compound  symmetry  case  theory  remark  result  experiment
monoclinic ZrHfP2Cl2  Pm, no. 6  isolated sheet, thickness 1 layer  DFT (PBE)  doubtful  ionization potential (IP) 6.81 eV  -
monoclinic SnCdMg2O4  Pm, no. 6  -  MS2  -  calculated largest spacing between adjacent energy levels near the Fermi level 0.561 eV; calculated HOMO-LUMO gap 0.561 eV  -
In3GaAl2Sb6  P3m1  neutral In vacancy (site 1 of 3), 36-atom cell, from the pure elements  SevenNet-l3i5 (machine-learned potential)  -  energy of formation 0.96 eV  -
cubic FeAl (iron monoaluminide)  Pm-3m, no. 221  -  DFT (PBEsol)  -  a-axis lattice constant 2.845 Å; density ρ 5.972 g/cm3; mean nearest-neighbour (NN) spacing 2.464 Å; minimum atomic pair distance r_min 2.464 Å  a = 2.91 Å (diffraction), density = 5.56 g/cm³
orthorhombic IrCo2RuSi8  Cmmm, no. 65  -  MACE-MPA-0 (machine-learned potential)  -  bulk modulus B_0 169 GPa  -
trigonal W4S7Se  P3m1, no. 156  neutral tungsten monovacancy (site 1 of 4), 48-atom simulation cell, with respect to the elemental phases  MACE-MPA-0+D3(BJ) (machine-learned potential)  -  energy of formation 4.61 eV  -
tetragonal AlGa3As4  P-4m2, no. 115  substitutional mercury on the gallium site (site 2 of 2), +1% (001) epitaxial strain, dopant fraction 1/12  r²SCAN+rVV10  doubtful  total spin magnetic moment of the cell 0.185 μB; maximum site-projected spin moment 0.018 μB  -
rutile-type iridium dioxide  -  -  optB86b-vdW  doubtful: it includes the strain energy of another functional's geometry  E_f -0.96 eV atom⁻¹  formation enthalpy = -243 kJ/mol (298 K, Barin thermochemical tables)
SiSn  F-43m  neutral Li interstitial, 32-atom cell, Si-rich  DFT (PBEsol)  -  energy of formation 0.04 eV  -
orthorhombic LiBC5(010) surface  Amm2, no. 38  11.5 Å thick film  DFT (PBE)  -  surface formation energy 3.18 J/m^2  -
triclinic Zn2InYSi2N6  P1, no. 1  -  r2SCAN meta-GGA  -  E_f -0.97 eV atom⁻¹  -
Sb3GaSe2S2Te2  -  sheet  DFT (PBEsol)  doubtful  electron affinity 4.70 eV  -
CdO  Fm-3m  (001) surface, 9.4 Å film  DFT (PBEsol)  -  surface formation energy 0.68 J/m^2  CdO (Fm-3m): mean surface energy = 0.5 J/m² (rough surface enthalpy from heat of dissolution of powder, heat of solution calorimetry)
orthorhombic Si3GeSn2  Imm2, no. 44  -  DFT-LDA  doubtful: it includes the strain energy of another functional's geometry  E_f 0.13 eV atom⁻¹  -
orthorhombic InCa2N(001) surface  Cmcm, no. 63  10.0 Å thick film  PET-OMat-S (machine-learned potential)  -  surface formation energy 0.53 J/m^2  -
GaAl2As2Sb  Cm  -  DFT (PBE)  -  bulk modulus B_0 59 GPa  -